First-principles data

At the HSE06 hybrid DFT level, a neutral Fr vacancy in FrInO2 [I-42d] (32-atom cell) shows a calculated max. energy gap near EF of 2.846 eV, a calculated gap between the highest occupied and lowest unoccupied levels of 0.000 eV, a total spin magnetic moment of the cell of 1 μ_B and a maximum site-projected spin moment of 0.074 μ_B.

According to DD-PBE0, BaZrSiO₅ [C2/c, monoclinic] has a calculated max. energy gap near EF of 6.736 eV and a calculated gap between the highest occupied and lowest unoccupied levels of 6.736 eV.

At the mTASK level, KAuHgS₂ [P1̄, triclinic] shows a calculated max. energy gap near EF of 2.354 eV and a calculated gap between the highest occupied and lowest unoccupied levels of 2.354 eV.

According to LC-ωPBE, Cu₂CdIn₂Se₅ [P1, triclinic] has a calculated max. energy gap near EF of 5.223 eV and a calculated gap between the highest occupied and lowest unoccupied levels of 5.223 eV.

At the HSE06 hybrid DFT level, I_Se in a sheet of VSe₂ (doped with 4.17% iodine) (remark: doubtful) shows a calculated max. energy gap near EF of 0.516 eV and a calculated gap between the highest occupied and lowest unoccupied levels of 0.516 eV.

At the HSE06 hybrid DFT level, La_Ta in rhombohedral Ba₂BiTaO₆ (1-in-4 replacement) shows a calculated max. energy gap near EF of 2.054 eV, a calculated gap between the highest occupied and lowest unoccupied levels of 0.000 eV and a maximum site-projected spin moment of 0.193 μ_B. When Ba2BiTaO6 (R-3) is measured, the band gap is 3.2 eV (film, 40 nm, optical absorption).

According to HSE06 hybrid DFT, Na_K (next to 6 Bi and 8 K) in K₅AuBi₂ [R3̄m, rhombohedral] (1-in-20 replacement) has a calculated max. energy gap near EF of 0.691 eV and a calculated gap between the highest occupied and lowest unoccupied levels of 0.691 eV.

At the GW (G0W0 from r2SCAN) level, B substituting for Al (site 1 of 5) in InGa2Al5As8 [Cm] (1 in 10) shows a calculated max. energy gap near EF of 1.395 eV and a calculated gap between the highest occupied and lowest unoccupied levels of 1.395 eV.

According to HISS, Ga_Al in YAlGeO₅ [Pbam, orthorhombic] (1-in-4 replacement) has a calculated max. energy gap near EF of 6.991 eV and a calculated gap between the highest occupied and lowest unoccupied levels of 6.991 eV.

According to HSEsol, Sc₄C₃ [I4̄3d, cubic] has a calculated max. energy gap near EF of 0.936 eV and a calculated gap between the highest occupied and lowest unoccupied levels of 0.936 eV.

At the HSE06 hybrid DFT level, Pb substituting for Sn (6-fold site) in Sn3As2Se6 [P-3] (1 in 9) shows a calculated max. energy gap near EF of 0.468 eV and a calculated gap between the highest occupied and lowest unoccupied levels of 0.468 eV.

According to HSE06 hybrid DFT, Sb substituting for Si (site 3 of 6) in PtSi3P2 [P1] (1 in 24) has a calculated max. energy gap near EF of 0.911 eV and a calculated gap between the highest occupied and lowest unoccupied levels of 0.000 eV.

At the HSE06 hybrid DFT level, S_O (site 5 of 8) in SrUSe₂O₈ [P1̄, triclinic] (1-in-16 replacement) shows a calculated max. energy gap near EF of 3.540 eV and a calculated gap between the highest occupied and lowest unoccupied levels of 3.540 eV.

According to B1WC, Be_Ga in InGaZnO₄ [R3m, rhombohedral] (1-in-4 replacement) has a calculated max. energy gap near EF of 1.499 eV, a calculated gap between the highest occupied and lowest unoccupied levels of 1.290 eV, a total spin magnetic moment of the cell of 1 μ_B and a maximum site-projected spin moment of 0.655 μ_B. Experiment gives undoped InGaZnO4 (R-3m) a band gap of 3.27 eV (powder, optical gap).

At the HSE06+D3(BJ) level, ZrSn3S7Se [P1] shows a calculated max. energy gap near EF of 0.835 eV and a calculated gap between the highest occupied and lowest unoccupied levels of 0.835 eV.

According to HSE06 hybrid DFT, Fe_Al (next to 4 P) in In₃Al₂NP₄ [Cm, monoclinic] (1-in-6 replacement) has a calculated max. energy gap near EF of 0.268 eV, a calculated gap between the highest occupied and lowest unoccupied levels of 0.268 eV, a total spin magnetic moment of the cell of 5 μ_B and a maximum site-projected spin moment of 3.751 μ_B.

According to HSE06 hybrid DFT, Cd_Hg in HgP₂ [Pna2₁, orthorhombic] (doped with 25% cadmium) has a calculated max. energy gap near EF of 1.915 eV and a calculated gap between the highest occupied and lowest unoccupied levels of 1.915 eV.

According to DD-PBE0, Sc_Al⁰ in Sc₄InAlN₆ [Pmm2, orthorhombic] (48-atom supercell) has a calculated max. energy gap near EF of 1.424 eV and a calculated gap between the highest occupied and lowest unoccupied levels of 1.424 eV.

At the HSE06 hybrid DFT level, V_S⁰ (site 6 of 6) in ordered Hg₀.₅Zn₀.₅S [Pm, monoclinic] (24-atom supercell) shows a calculated max. energy gap near EF of 1.708 eV and a calculated gap between the highest occupied and lowest unoccupied levels of 1.708 eV.

At the HSE03 level, As_Se in PdSiS₂Se [C2/m, monoclinic] (1-in-6 replacement) shows a calculated max. energy gap near EF of 0.857 eV, a calculated gap between the highest occupied and lowest unoccupied levels of 0.857 eV, a total spin magnetic moment of the cell of 1 μ_B and a maximum site-projected spin moment of 0.170 μ_B.

At the r2SCAN+rVV10 level, Inᵢ⁰ in ordered In₀.₁₂₅Ga₀.₆₂₅Al₀.₂₅N [P4̄2m, tetragonal] (32-atom supercell) shows a calculated max. energy gap near EF of 1.431 eV and a calculated gap between the highest occupied and lowest unoccupied levels of 0.000 eV.

At the HISS level, SrSnSeTe [Pmm2, orthorhombic] shows a calculated max. energy gap near EF of 0.913 eV and a calculated gap between the highest occupied and lowest unoccupied levels of 0.913 eV.

According to HSE06 hybrid DFT, inverse spinel Co₂TiO₄ [Imma, orthorhombic] (remark: not the ground state) has a calculated max. energy gap near EF of 2.430 eV, a calculated gap between the highest occupied and lowest unoccupied levels of 2.430 eV and a maximum site-projected spin moment of 2.704 μ_B. In the lab, Co2TiO4 (alloy, Fd-3m) shows an ordered moment of 2.11 μB (for Co, 1.6 K, neutron powder diffraction).

At the HSE06 hybrid DFT level, Zn_Ca⁰ (next to 6 Cu and 6 P) in Ca₃Cu₂Zn₂P₄ [P3̄m1, trigonal] (33-atom supercell) (remark: doubtful) shows a calculated max. energy gap near EF of 0.357 eV.